| Formula | Symmetry | System | Method | Remark | Result | lab value |
|---|---|---|---|---|---|---|
| Ca2RuH6 | Fm-3m | - | DFT (PBEsol) | - | bulk modulus 62 GPa | - |
| ZnCd3S4 | Cm | +1% uniaxial strain along [001] | HSE06@PBE | - | calculated minimum direct band gap 2.266 eV | - |
| cubic perovskite caesium copper trichloride | - | - | SCAN | - | calculated Eg 0.0 eV | CsCuCl3 (perovskite): optical gap = 2.2 eV (film, direct, UV-Vis Tauc plot) |
| Zr2SiN3 | P-3m1 | - | DFT (r2SCAN) | - | formation energy per atom -1.1 eV/atom | - |
| Sc3AlN4 | P21/m | -1.2% biaxial strain in the (001) plane | DFT (r2SCAN) | - | atomic volume 10 Å3/atom | - |
| Sn2GeSeTe2 | P-3m1 | - | PET-OMAD-S (machine-learned potential) | - | bulk modulus 47 GPa | - |
| Cu2BiGaO4 | P-3m1 | - | DFT (LDA) | - | formation energy per atom -1.2 eV/atom | - |
| K4CrPtF12 | R-3m | +1.5% biaxial strain in the (0001) plane | DFT (PBE) | - | strain perpendicular to the (0001) plane -1.349 % | - |
| MoWS4 | P-3m1 | - | DFT (LDA) | - | calculated Eg 0.8 eV | MoWS4 (alloy, P63/mmc): band gap = 1.4 eV (photoluminescence at ambient conditions) |
| AlTaO4 (aluminum orthotantalate) | Cmc21 | - | MACE-MPA-0 (machine-learned potential) | - | atomic volume 12 Å3/atom | AlTaO4 (C2/m): volume = 11.73 Å³/atom (diffraction) |
| ZrVSiGe | Pmm2 | - | DFT (PBEsol) | doubtful: it includes the strain energy of another functional's geometry | formation energy per atom -0.4 eV/atom | - |
| wurtzite gallium(III) antimonide | - | - | DFT (PBE) | - | atomic volume 30 Å3/atom | - |
| skutterudite rhodium triantimonide | - | +2.4% (001) biaxial strain | DFT (LDA) | - | E(ε) − E(0) 18.56 meV atom⁻¹; ⟨σ∥⟩ (tension positive) 4.933 GPa | - |
| HfO2 (hafnium(IV) oxide) | Pnma | - | PBE0 | - | calculated Eg 6.8 eV | HfO2 (phase not stated): band gap = 5.68 eV (approximate value) |
| BaSrHfTiO6 | F-43m | - | r2SCANh | - | calculated Eg 3.8 eV | - |
| MgZnSn4O10 | Amm2 | - | DFT (r2SCAN) | - | longest Zn–neighbour distance in the first coordination sphere 2.330 Å | - |
| WO3 (tungstia) | Pm-3m | -2% uniaxial deformation along [110] | DFT (PBE) | without LO-TO splitting | top zone-centre optical mode 601 cm-1 | - |
| GeSi4 | C2/m | +1% uniaxial deformation along [010] | DFT (PBE) | - | electron effective mass m* 0.28 m_e | - |
| PbZrO3 (lead(II) zirconate) | Amm2 | - | DFT (PBE) | - | lattice parameter along the a axis 4.163 Å; lattice parameter b 5.920 Å; unit-cell parameter c 6.073 Å; crystallographic density Dx 7.687 g/cc; mean nearest-neighbor separation 2.113 Å | a = 4.134, b = 5.89, c = 5.897 Å (diffraction, on the paper's own axes); PbZrO3 (Pbam): density = 8.3 g/cm³ |
| SnGe | Imm2 | +2.4% uniaxial deformation along [010] | DFT (r2SCAN) | - | lattice parameter along the a axis 4.315 Å; lattice parameter b 4.438 Å; unit-cell parameter c 18.30 Å; crystallographic density Dx 5.441 g/cc; mean nearest-neighbor separation 2.625 Å; d_min(Sn–first shell) 2.655 Å | - |
| K5NaSe3 | P-62m | - | SevenNet-l3i5 (machine-learned potential) | without LO-TO splitting | top zone-centre optical mode 204 cm-1 | - |
| Au3AsSe4 | I-42m | - | DFT (r2SCAN) | doubtful: it includes the strain energy of another functional's geometry | formation energy per atom 0.1 eV/atom | - |
| Co2GeSi | P4/mmm | - | DFT (PBE) | - | lowest q = 0 optical phonon frequency ν_opt (minus sign if imaginary) 133.8 cm-1 | - |
| WSe2 | - | sheet, on the lattice of WS2 | HSE06@PBE | - | electron affinity 3.2 eV | - |
| rutile titanium(IV) oxide | - | under 4.5 GPa | MACE-MPA-0 (machine-learned potential) | - | ΔH relative to Fd-3m -402.4 meV atom⁻¹ | - |
| LiScAs2O7 | C2 | - | hybrid DFT (HSE06) | - | calculated Eg 5.4 eV | - |
| K2CuBiBr6 | Fm-3m | - | r2SCAN+D3(BJ) | - | harmonic average of the effective mass of holes over crystal directions 0.427 m_e | - |
| Pb2HfTiO6 | I4mm | - | DFT (PBEsol) | - | formation energy per atom -2.5 eV/atom | - |
| RhCo3 | Cmc21 | - | PW91 | - | magnetization M 1.4 μ_B/atom | - |
| Be3MgO4 | I-42m | -0.5% biaxial strain in the (100) plane | DFT (PBE) | - | atomic volume 8 Å3/atom | - |
| CaSnO3 | R-3 | +1% uniaxial strain along [0001], other dimensions held | HSE06@PBE | - | calculated minimum direct band gap 4.943 eV | - |
| PdNiAs | P-62m | +1.2% uniaxial deformation along [11-20] | DFT (PBE) | - | atomic volume 14 Å3/atom | - |